Computed values

We ran AM05 on C15 ScNi$_{2}$ and found that its spin magnetic moment μ$_{S}$ on the scandium atom is 0.00 μB and its spin magnetic moment μ$_{S}$ on the nickel atom is 0.00 μB.

We ran revPBE on C14 ScFe$_{2}$ and found that its spin magnetic moment μ$_{S}$ on the scandium atom is 0.46 μB and its spin magnetic moment μ$_{S}$ on the iron atom is 1.88 μB.

We ran AM05 on Sc2Al (P63/mmc) and found that its spin magnetic moment μ$_{S}$ on the scandium atom is 0.00 μB.

When hexagonal Sc$_{3}$In is calculated with vdW-DF3-opt2, the spin magnetic moment μ$_{S}$ on the scandium atom is 0.32 μB. Experimentally, it has an ordered moment of 0.045 μB (for Sc, zero-field magnetization extrapolated to T = 0).

When hcp scandium is calculated with r²SCAN+D4, the spin magnetic moment μ$_{S}$ on the scandium atom is 0.45 μB.

When Sc$_{2}$Co (I4/mcm) is calculated with DFT-LDA, the spin magnetic moment μ$_{S}$ on the scandium atom is 0.00 μB and the spin magnetic moment μ$_{S}$ on the cobalt atom is 0.00 μB.

When ScCo2 (Fd-3m) is calculated with PBE0, the spin magnetic moment μ$_{S}$ on the scandium atom is 0.51 μB and the spin magnetic moment μ$_{S}$ on the cobalt atom is 2.01 μB.